DFT results

calcium bromide chloride in P2/m, +1.2% biaxial strain in the (001) plane | MACE-MPA-0 (machine-learned potential) | volume: 31.8 Å³ per atom
ordered Ge0.5Si0.5O2 in Cmmm | DFT-LDA | volume: 8.4 Å³ per atom
ordered In0.5Ga0.5Te in I222, at 3 GPa | r²SCAN | lattice constant a: 6.852 Å | lattice constant b: 8.065 Å | lattice constant c: 8.123 Å | density: 6.507 g/cm³ | mean distance to the nearest neighbour: 2.842 Å | shortest distance from Ga to its first shell of neighbours: 2.644 Å
ordered Sn0.5Si0.5O2 in C2, at 2 GPa | r²SCAN (remark: doubtful) | hole mass (harmonic mean over directions): 5.414 m_e
GdYO3 in P3m1, on the lattice of LaYO3 | GGA-PBE | mean distance to the nearest neighbour: 2.361 Å | mean distance from the Gd site to its 7 nearest neighbours: 2.474 Å
ordered W0.5Mo0.5O2 in P-6m2, +1% uniaxial strain along [1-100], other dimensions held | DFT-LDA | energy relative to the unstrained cell: 1.825 meV/atom | uniaxial stress, positive in tension: 5.348 GPa
Al4NiPt2Co in I4mm | r2SCAN+rVV10 | density of states within about 0.2 eV of the Fermi level: 0.349 states/eV per atom | spin polarisation near the Fermi level: 5.92 % | largest spin moment on one atom: 1.110 μB
silver sulfide in Fm-3m, on the lattice of Na2S | PBE+D3(BJ) (remark: doubtful) | lowest optical phonon at the zone centre (negative if imaginary): -106.5 cm⁻¹
tetrataenite (FeNi), at 5 GPa | PW91 | volume: 11.0 Å³ per atom [observed: FeNi (P4/mmm) at ambient pressure: volume 11.49 Å³/atom (diffraction)]
ordered Hf0.5Zr0.5TaSi2 in Pmm2 | r²SCAN | density: 9.137 g/cm³ | mean distance to the nearest neighbour: 2.622 Å | lattice constant a: 3.665 Å | lattice constant b: 7.499 Å | lattice constant c: 4.919 Å | mean distance from the Ta site to its 10 nearest neighbours: 2.802 Å
zincblende aluminum phosphide in F-43m | GW (G₀W₀@PBE) | calculated smallest direct gap: 4.044 eV [observed: smallest direct gap 3.62 eV (zincblende, 298 K)]
B11 CuTi, +2.25% biaxial strain in the (001) plane | GGA-PBE | density of states within about 0.2 eV of the Fermi level: 0.604 states/eV per atom | mean Fermi velocity: 3.740 10⁵ m/s
ScBN2 in R3m, on the lattice of InBN2 | GGA-PBE | calculated smallest direct gap: 2.546 eV
coesite (silica), -4.5% biaxial strain in the (001) plane | Vashishta (force field) (remark: without LO-TO splitting) | highest zone-center phonon frequency: 650 cm⁻¹ [observed: unstrained SiO2 (P42/mnm): highest zone-centre phonon 966.2 cm⁻¹ (Raman)]
Pb6ZrBa in P4/mmm | PET-OMat-S (machine-learned potential) | elastic constant C44: 18.88 GPa
MnCdSSe in P3m1, spins alternating (10-10) planes | GGA-PBE | volume: 25.5 Å³ per atom
AuGaO2 in P4/mmm, on the lattice of AuInO2 | r²SCAN | density of states within about 0.2 eV of the Fermi level: 0.366 states/eV per atom | mean Fermi velocity: 2.643 10⁵ m/s
alpha-cuprous aluminum tetrachloride, +0.5% uniaxial strain along [001] | GGA-PBEsol | calculated smallest direct gap: 2.761 eV [observed: unstrained CuAlCl4 (P-42c): optical gap 4.39 eV (powder, diffuse reflectance)]
molybdenum diselenide, freestanding sheet | TPSS | calculated smallest direct gap: 1.521 eV
In3Al2As4Bi in R3m | rSCAN (remark: doubtful: it includes the strain energy of another functional's geometry) | formation energy: -0.32 eV per atom
Ni2Al3 in P-3m1, on the lattice of Pt2Al3 | r²SCAN | density of states within about 0.2 eV of the Fermi level: 0.269 states/eV per atom
BeCdZnSe3 in P3m1 | AM05 (remark: doubtful: it includes the strain energy of another functional's geometry) | formation energy: -0.59 eV per atom
Ba4FeTaO8 in Cmmm | r²SCAN | largest spin moment on one atom: 4.120 μB
MgNi2Ge in Fm-3m, on the lattice of Ni2MgSn | GGA-PBEsol | net magnetic moment: 0.00 μB per atom
zinc-blende GaAs in F-43m, +3% uniaxial strain along [110] | bond-order (force field) | lowest optical phonon at the zone centre (negative if imaginary): 299.7 cm⁻¹
WMoS4 in R3m, -1.5% uniaxial strain along [1-100] | PBE+D3(BJ) | lattice constant a: 3.122 Å | lattice constant c: 36.18 Å | density: 6.596 g/cm³ | mean distance to the nearest neighbour: 2.391 Å | shortest distance from Mo to its first shell of neighbours: 2.387 Å | longest distance from Mo to its first shell of neighbours: 2.400 Å
manganese distannide in I4/mcm, -1% uniaxial strain along [100] | GGA-PBE | volume: 19.6 Å³ per atom [observed: unstrained MnSn2 (I4/mcm): volume 20.13 Å³/atom (diffraction)]
Mo2ZrN3 in P6322, -1.2% biaxial strain in the (11-20) plane | PET-OMat-S (machine-learned potential) | energy relative to the unstrained cell: 5.058 meV/atom | mean in-plane stress, positive in tension: -6.339 GPa
Nb2CN in P4/mmm | r²SCAN (remark: without LO-TO splitting) | highest zone-center phonon frequency: 533 cm⁻¹
LiAgS in F-43m | DFT-LDA | mean electron effective mass: 0.10 electron masses
beta-lithium phosphate in Pmn21, +2.4% uniaxial strain along [001], other dimensions held | rSCAN | calculated band gap: 6.39 eV [observed: unstrained Li3PO4 (Pnma): optical gap 8.37 eV (single crystal, 78 K, optical absorption edge at K = 100 cm-1)]
Ru2ScLaO6 in R3 | MACE-MPA-0 (machine-learned potential) | shear modulus (Hill average): 32.75 GPa | Young's modulus (Hill average): 91.39 GPa | elastic constant C11: 233.9 GPa | elastic constant C12: 158.5 GPa | elastic constant C13: 136.8 GPa | elastic constant C33: 129.3 GPa